{"formula": "cesium indium telluride CsInTe₂", "sg": "No. 15", "xc": "r2SCAN+rVV10, corrected for spin-orbit coupling", "E_f [eV atom⁻¹]": -0.91}
{"formula": "tantalum tetrachloride (TaCl₄)", "sg": "No. 12", "xc": "revPBE+D3", "E_f [eV atom⁻¹]": -1.41, "experiment": "formation enthalpy = -705 kJ/mol, or -1.461 eV/atom (monoclinic, 298 K)"}
{"formula": "spinel V₂CuS₄", "xc": "r2SCAN+D4", "μ_spin(Cu) [μ_B]": 0.12, "μ_spin(V) [μ_B]": 1.46}
{"formula": "trigonal lithium hexafluorozirconate", "xc": "rev-vdW-DF2", "atomic volume [Å³ per atom]": 11.2, "experiment": "volume = 11.09 Å³/atom (diffraction)"}
{"formula": "pyrite-type ruthenium diselenide", "xc": "LAK", "lattice constant a [Å]": 6.081, "experiment": "a = 5.92 Å (C2 (pyrite type))"}
{"formula": "chromium boride Cr₃B₄", "sg": "No. 71", "xc": "r²SCAN", "crystal cohesive energy [eV atom⁻¹]": 5.39}
{"formula": "mercurous fluoride (HgF)", "sg": "No. 139", "xc": "r²SCAN", "atomic volume [Å³ per atom]": 18.5, "experiment": "volume = 18.25 Å³/atom (diffraction)"}
{"formula": "tetragonal AuCsBr₃ perovskite", "xc": "optB88-vdW", "atomic volume [Å³ per atom]": 34.1}
{"formula": "barium lanthanum indium selenide BaLa₂In₂Se₇", "sg": "No. 55", "xc": "HSE06", "E_f [eV atom⁻¹]": -1.66}
{"formula": "szomolnokite (FeSO4·H2O)", "sg": "C2/c", "xc": "HSE06+D3, Reuss's bound, as under hydrostatic pressure", "remark": "D3 may have made this false", "bulk modulus K [GPa]": 50, "experiment": "bulk modulus = 45.2 GPa (high-pressure XRD)"}
{"formula": "wurtz-stannite CdLi₂GeS₄", "xc": "r2SCANh", "atomic volume [Å³ per atom]": 21.2, "experiment": "volume = 21.10 Å³/atom (296 K, diffraction)"}
{"formula": "cubic cesium lead chloride", "xc": "PBE", "atomic volume [Å³ per atom]": 37.7, "experiment": "volume = 35.22 Å³/atom (diffraction)"}
{"formula": "KOH", "sg": "P21/c", "xc": "BLYP", "E_f [eV atom⁻¹]": -1.36, "experiment": "KOH (P21/m): formation enthalpy = -424.8 kJ/mol (298 K)"}
{"formula": "monoclinic gallium(III) oxide", "xc": "HSE06+D3", "static k value": 10.6, "experiment": "static permittivity = 10 (β, monoclinic)"}
{"formula": "K₂Mn(SO₄)₂·2H₂O", "sg": "No. 2", "xc": "LDA", "μ_spin(Mn) [μ_B]": 4.04}
{"formula": "barium nickel fluoride (BaNiF₄)", "sg": "No. 36", "xc": "PBE0", "lattice constant a [Å]": 4.152, "b-axis length [Å]": 14.685, "c-axis length [Å]": 5.842, "experiment": "a = 4.14 Å (on the paper's own axes)"}
{"formula": "barium hydride (BaH₂)", "sg": "No. 62", "xc": "revTPSS", "theoretical minimum direct band gap [eV]": 3.75}
{"formula": "GaDy₄SbS₉", "sg": "No. 41", "xc": "vdW-DF-cx", "remark": "4f levels left out", "theoretical minimum direct band gap [eV]": 2.19, "experiment": "band gap = 2.58 eV (orthorhombic)"}
{"formula": "stolzite (PWO)", "xc": "PBE+U", "modulus of elasticity in shear (isotropic) [GPa]": 23.2, "isotropic Young's modulus [GPa]": 62.1, "ν (polycrystalline)": 0.342, "elastic stiffness constant C11 [GPa]": 101, "elastic stiffness constant C12 [GPa]": 59.3, "elastic stiffness constant C13 [GPa]": 47.5}
{"formula": "silver iodide (AgI)", "sg": "No. 216", "xc": "PBE0", "theoretical minimum direct band gap [eV]": 3.17, "experiment": "band gap = 2.8 eV (zincblende)"}
{"formula": "rock salt rubidium iodide", "xc": "HSEsol", "lattice constant a [Å]": 7.303, "experiment": "a = 7.341 Å (rock-salt)"}
{"formula": "thorium oxyselenide (ThOSe)", "sg": "No. 129", "xc": "r²SCAN", "lattice constant a [Å]": 4.038, "c-axis length [Å]": 7.071, "experiment": "a = 4.038, c = 7.019 Å (PbFCl type, X-ray diffraction)"}
{"formula": "tantalum pentachloride (TaCl₅)", "sg": "No. 12", "xc": "HSE06", "lattice constant a [Å]": 20.394, "b-axis length [Å]": 18.957, "c-axis length [Å]": 6.588, "lattice angle β [deg]": 91.14}
{"formula": "orthorhombic iridium monosilicide", "xc": "PBE+D3", "atomic volume [Å³ per atom]": 14.0, "experiment": "volume = 13.99 Å³/atom (diffraction)"}